Q: What does DFT (LDA) give for a neutral hydrogen monovacancy (VH) (site 1 of 3) in LiH3NI [P2_1, no. 4] (24-site supercell)?
A: The net spin moment of the cell is 1 μB.

Q: What does hybrid DFT (HSE06) give for a substitutional tellurium impurity at the arsenic site (TeAs) (site 1 of 3) in Al5NAs3Sb [Cm, no. 8] (1 of 18 replaced) (remark: doubtful: it includes the strain energy of another functional's geometry)?
A: The substitution energy is 0.54 eV.

Q: What does hybrid DFT (HSE06) give for Sc2CuSe [Cmcm] (remark: doubtful: it includes the strain energy of another functional's geometry)?
A: The formation energy is -1.02 eV per atom.

Q: What does optB88-vdW+U give for Ge substituting for O (next to 1 Mg and 2 Mo) in wolframite-type MgMoO4 [P2/c] (1 in 16)?
A: The net spin moment of the cell is 0.002 μB and the largest spin moment on one atom is 0.016 μB.

Task: estimate the DFT (PBEsol) result for a (1 0 0)-oriented BaBi5 surface [Immm, no. 71] (slab thickness = 7.6 Å).
Answer: density of states within about 0.2 eV of the Fermi level 0.688 states/eV per atom

Task: estimate the DFT (r2SCAN) result for Y6As5Bi [C2/m, no. 12].
Answer: lattice constant a 7.243 Å, lattice constant b 12.53 Å, lattice constant c 7.233 Å, density 5.993 g/cm³, mean distance to the nearest neighbour 2.896 Å and β of the conventional cell 109.5 °

Task: estimate the hybrid DFT (HSE06) result for Al substituting for Sn (12-fold site) in Y2Sn3Sb [I41/amd] (1 in 12) (remark: doubtful: it includes the strain energy of another functional's geometry).
Answer: substitution energy 0.57 eV

Task: estimate the hybrid DFT (HSE06) result for a (11-20)-oriented Ag3Al surface [P-6m2, no. 187] (slab thickness = 7.2 Å).
Answer: density of states within about 0.2 eV of the Fermi level 0.230 states/eV per atom

Q: What does rVV10 give for a neutral In interstitial in InBi4Se7 [P-3m1] (36-atom cell)?
A: The density of states within about 0.4 eV of the Fermi level is 0.276 states/eV per atom.

Task: estimate the TASK result for a (1 1 0)-oriented Si2CGe surface [Fmm2, no. 42] (slab thickness = 9.7 Å).
Answer: electron affinity 4.27 eV

Task: estimate the optB88-vdW result for a sheet of GeSSe (remark: doubtful).
Answer: electron affinity 4.19 eV

Task: estimate the DFT (LDA) result for L12 trinickel aluminide.
Answer: density of states within about 0.4 eV of the Fermi level 1.091 states/eV per atom, largest spin moment on one atom 0.000 μB and spin polarisation near the Fermi level -25.25 %
When it is measured, the ordered moment is 0.075 μB (cubic Cu3Au type (L1_2), for Ni, magnetisation).

Task: estimate the DFT (r2SCAN) result for a neutral calcium monovacancy (VCa) (next to 4 Ba, 6 Ca and 2 Sr) in Ba3Sr3Ca8 [P-1, no. 2] (28-site supercell).
Answer: mean outward shift of the defect site's first shell of neighbours -0.015 Å and largest shift of a host atom 0.210 Å

Task: estimate the PET-OMAD-S (machine-learned potential) result for BaSrAg4Sn2S4Se4 [P2].
Answer: shear modulus (Hill average) 14.64 GPa, Young's modulus (Hill average) 38.96 GPa, highest zone-centre vibration of the computed cell 330.4 cm⁻¹, energy of mixing from BaAg2SnS2Se2 and SrAg2SnS2Se2 in the C2 structure -0.988 meV/atom, Poisson's ratio (Hill average) 0.331 and longitudinal speed of sound in a polycrystal 3.228 km/s

Task: estimate the DFT (PBEsol) result for Ta substituting for Cd in Ag2CdSiS4 [Pmn21] (1 in 4) (remark: doubtful: the moment doesn't fit the electron count, so bands are partly filled on this k-mesh).
Answer: net spin moment of the cell 0.861 μB and largest spin moment on one atom 0.195 μB

Task: estimate the DFT (PBEsol) result for a (1 0 0)-oriented ThCuPO surface [P4/nmm, no. 129] (slab thickness = 11.6 Å).
Answer: work function 3.36 eV